gold(I) iodide (F$\bar{4}$3m) by DFT-PBE => atomic volume 35.3 Å3/atom; vs experiment: AuI (P42/ncm): volume = 32.48 Å³/atom (diffraction)
rock-salt calcium sulfide, under 3 GPa by PET-OMAD-S (machine-learned potential) => atomic volume 21.3 Å3/atom; vs experiment: CaS (Fm-3m) at ambient pressure: volume = 23.03 Å³/atom (diffraction)
lutetium (P6$_3$/mmc) by DFT-PBE => atomic volume 29.2 Å3/atom; vs experiment: volume = 29.69 Å³/atom (diffraction)
IrS2 (P42/mnm) by PET-MAD-S 1.6 (machine-learned potential) => atomic volume 17.6 Å3/atom; vs experiment: IrS2 (Pnma): volume = 16.54 Å³/atom (diffraction)